Simulation summary

crystal & symmetry & case & functional & remark & V/N [A^3/atom] & measured \\
\hline
Co3Ag2Cu & P3m1 & -1.6% biaxial strain in the (0001) plane & EAM (force field) & - & 13.2 & - \\
Sn$_5$SiC$_6$ & P31m & - & r²SCAN & - & 15.0 & - \\
ScYN$_2$ & C2/m & - & PET-OMat-S (machine-learned potential) & - & 13.2 & - \\
tetragonal ZrO$_2$ & - & - & GGA-PBE & - & 11.6 & volume = 11.13 Å³/atom (diffraction) \\
La$_3$NbO$_7$ & Cmcm & uniaxial strain ε = -2.4% along [100] & LDA & - & 14.2 & unstrained La3NbO7 (Cmcm): volume = 15.01 Å³/atom (diffraction) \\
InAl$_2$P$_3$ & P3m1 & - & PET-OMat-S (machine-learned potential) & - & 22.6 & - \\
Co2FeNbO6 & P21/c & - & PBE+U & - & 10.7 & - \\
PbRu$_2$SnO$_6$ & P4/mmm & - & r²SCAN & doubtful & 12.3 & - \\
Al$_2$Ga$_3$N$_5$ & R3m & - & LDA & - & 10.8 & - \\
InSbAl$_2$N$_4$ & Pm & - & PET-MAD-S 1.6 (machine-learned potential) & - & 13.4 & - \\
ZrSiC$_2$ & Pm & - & GGA-PBE & - & 12.7 & - \\
GeSi$_6$C$_7$ & I$\bar{4}$m2 & (100)-plane biaxial strain: -1% & GGA-PBE & - & 10.5 & - \\